Calculated properties

Task: estimate the DFT-r2SCAN result for ordered TiTa0.5Nb2.5 (P42/mmc).
Answer: mean atomic volume 17.7 Å3/atom

Task: estimate the PET-OMat-S (machine-learned potential) result for Cd2Pb3S3Se2 (R-3m).
Answer: second-order elastic constant C44 23.65 GPa, Poisson's ratio from the Hill-averaged bulk and shear moduli 0.339, polycrystalline longitudinal sound velocity 3.392 km s⁻¹, transverse acoustic velocity vT in polycrystalline form 1.676 km s⁻¹ and elastic-constant Debye temperature TD 190.0 K

Q: What does DFT-HSE06 give for Ta3Sb4 (I4/mmm) (remark: doubtful: it includes the strain energy of another functional's geometry)?
A: The E_form is -0.06 eV per atom.

Task: estimate the DFT-PBEsol result for Lu2ScAgO6 (P-1).
Answer: mean atomic volume 12.2 Å3/atom

Task: estimate the DFT-PBEsol result for Fe3Sn (P63/mmc) (spins parallel).
Answer: average DOS within approximately ±0.2 eV of the Fermi level 0.649 states/eV per atom, electron spin polarization in an energy window around EF -6.04 % and largest atomic spin magnetic moment 2.206 μ_B
In experiments on Fe3Sn (D0_19, P63/mmc), the ordered moment is 2.27 μB (for Fe, 77 K).

Task: estimate the DFT-HSE06 result for cadmium silicon phosphide chalcopyrite ((001) biaxial strain, ε∥ = +1.5%, ε⊥ = 0).
Answer: theoretical energy band gap 2.00 eV
In the lab, unstrained CdSiP2 (I-42d) shows a band gap of 2.2 eV.

Task: estimate the PBEsol+DMFT result for VPt3Se6Te2 (P3m1) (uniaxial ε_[11-20] = +2%, ε⊥ = 0).
Answer: maximum PM-phase persistent d-shell moment 2.094 μ_B and largest equal-time local magnetic moment of any d shell 2.499 μ_B

Q: What does DFT-PBEsol give for WIr2Co (Amm2)?
A: The average DOS within approximately ±0.2 eV of the Fermi level is 0.674 states/eV per atom, the electron spin polarization in an energy window around EF is 3.85 %, the largest atomic spin magnetic moment is 0.482 μ_B and the structural energy difference relative to the Cmcm form is 11.41 meV atom⁻¹.

Q: What does DFT-PBEsol give for monoclinic tungstic oxide (P21/c) (+1.5% shear, axes [010] and [001])?
A: The orientationally averaged effective hole mass (harmonic average) is 1.800 mₑ and the strain-induced change in total energy is 2.049 meV atom⁻¹.

Task: estimate the WC result for davemaoite (calcium metasilicate) (Pm-3m) (-3% uniaxial deformation along [001]).
Answer: electron band mass 0.40 mₑ

Q: What does DFT-PBEsol give for Co4PtNi4 (I4/mmm)?
A: The mean atomic volume is 10.9 Å3/atom.

Q: What does MACE-MPA-0 (machine-learned potential) give for Mo2In2C (P63/mmc) ((0001)-plane biaxial strain: -1%)?
A: The strain-induced change in total energy is 2.443 meV atom⁻¹ and the direction-averaged in-plane stress σip (positive for tension) is -2.399 GPa.